tetragonal NaTaO3 (P4/mbm) by PBE => density 6.819 g/cm³, mean distance to the nearest neighbour 2.106 Å, lattice constant a 5.548 Å, lattice constant c 3.987 Å, mean distance from the Na site to its 8 nearest neighbours 2.664 Å [lab value: a = 5.508, c = 3.882 Å (tetragonal perovskite, powder, sol-gel, 50 nm crystallites, X-ray diffraction); NaTaO3 (perovskite type, Pnma): density 7.119 g/cm³ (X-ray cell volume)]
LaZn (#221) by PBE => density of states within about 0.2 eV of the Fermi level 1.005 states/eV per atom, mean Fermi velocity 4.409 10⁵ m/s, shear modulus (Hill average) 26.64 GPa, Young's modulus (Hill average) 67.40 GPa, elastic constant C11 67.32 GPa, elastic constant C12 38.03 GPa
HfZn (Pm-3m) by optB88-vdW => bulk modulus 115 GPa
TaWAl (#187) by MACE-MPA-0 (machine-learned potential) => volume 16.2 Å³ per atom
zinc-blende GaP (F-43m) by GW (G0W0@PBE) => calculated smallest direct gap 2.803 eV [lab value: smallest direct gap 2.78 eV (zincblende, 300 K)]
SrNi$_6$B$_4$ (#164) by PBE => lattice constant a 5.685 Å, lattice constant c 4.800 Å
HfTiV2O8 (Cmm2), +1% biaxial strain in the (010) plane by PET-OMat-S (machine-learned potential) => volume 11.2 Å³ per atom
Sc$_4$Mn$_7$Al (#164), uniaxial [11$\bar{2}$0] strain of -1% by PET-OMAD-S (machine-learned potential) => energy relative to the unstrained cell 0.554 meV/atom, uniaxial stress, positive in tension -1.335 GPa
trimanganese tetraoxide (#141), (100) in-plane biaxial strain of +2% by PBEsol (remark: not the ground state) => net moment 1.85 μB per atom [lab value: unstrained Mn3O4 (I41/amd): saturation moment per atom 0.267 μB (in a field of 10 kOe)]
beta-tin nitride by r2SCAN => density 5.859 g/cm³, mean distance to the nearest neighbour 2.032 Å, lattice constant a 8.857 Å, lattice constant c 3.439 Å, shortest distance from Sn to another atom 2.028 Å [lab value: Sn3N4 (γ, spinel, Fd-3m): density 7.42 g/cm³]
YSc2InN4 (Pmm2), +1% biaxial strain in the (001) plane by r2SCAN => volume 12.8 Å³ per atom
MgSnO$_2$ (#11) by revPBE+D3(BJ) => hole mass (harmonic mean over directions) 1.140 m_e
Hg$_2$ZnTe$_3$ (#44) by PBE => lattice constant a 4.591 Å, lattice constant b 13.77 Å, lattice constant c 6.509 Å, density 6.855 g/cm³, mean distance to the nearest neighbour 2.749 Å
Co$_2$Al$_{13}$Ge (#38) by PBE => volume 15.5 Å³ per atom
AuNiSe$_2$ (#38), 3 GPa by PBE => density of states within about 0.4 eV of the Fermi level 0.777 states/eV per atom
zinc-blende cadmium sulphide (#216) by GW (G0W0@PBE) => calculated band gap 2.18 eV [lab value: band gap 2.41 eV (cubic)]
SnSi7C8 (P3m1) by PBE => hole mass (harmonic mean over directions) 0.615 m_e
ZnGa6SiN8 (P-42m), +2.4% shear strain between [110] and [001] by PBEsol => calculated smallest direct gap 1.657 eV
GdPtHgMg (F-43m), on the lattice of GdPtHgCd by PBEsol+U => net moment 1.82 μB per atom
rock-salt SiC (Fm-3m) by TPSS => density of states within about 0.2 eV of the Fermi level 0.126 states/eV per atom
Gd$_2$PbGe$_2$ (#127) by PBE+U => energy of formation -0.64 eV per atom
NaGa$_4$ (#139), ε = +1% along [001], all other strain components zero by AM05 (remark: without LO-TO splitting) => top optical phonon 238 cm⁻¹
Mg2PbZnTe4 (R3m) by PBE0 => calculated smallest direct gap 2.799 eV
Li2InSb (P4/mmm), +2.4% biaxial strain in the (001) plane by PBEsol => density of states within about 0.2 eV of the Fermi level 0.307 states/eV per atom
palladium dioxide (#141), uniaxial [001] strain of -0.5% by PBE => density of states within about 0.2 eV of the Fermi level 0.567 states/eV per atom, energy relative to the unstrained cell 0.271 meV/atom, uniaxial stress, positive in tension -0.984 GPa
nickel (#225), (001) biaxial strain, ε$_∥$ = +1.5%, ε$_⊥$ = 0 by r2SCAN => net moment 0.73 μB per atom [lab value: unstrained Ni (Fm-3m): saturation moment per atom 0.6 μB (bulk value)]
Co7Cu (C2/m), -0.5% uniaxial strain along [001] by PBEsol => lattice constant a 7.776 Å, lattice constant b 3.504 Å, lattice constant c 6.944 Å, density 9.332 g/cm³, mean distance to the nearest neighbour 2.434 Å, shortest distance from Cu to its first shell of neighbours 2.464 Å
TlGaPAs (#156) by r2SCAN (remark: doubtful) => density of states within about 0.2 eV of the Fermi level 0.019 states/eV per atom
Ni$_3$Sn (#194) by PBE => volume 13.2 Å³ per atom [lab value: volume 12.89 Å³/atom (diffraction)]
Mg$_3$SSe$_2$ (#119) by optB88-vdW (remark: without LO-TO splitting) => top optical phonon 360 cm⁻¹
Sr$_2$RuNbO$_6$ (#123) by SevenNet-0 (machine-learned potential) => bulk modulus 158 GPa
K$_2$SrCdSb$_2$ (#26) by PET-MAD-S 1.6 (machine-learned potential) => volume 33.6 Å³ per atom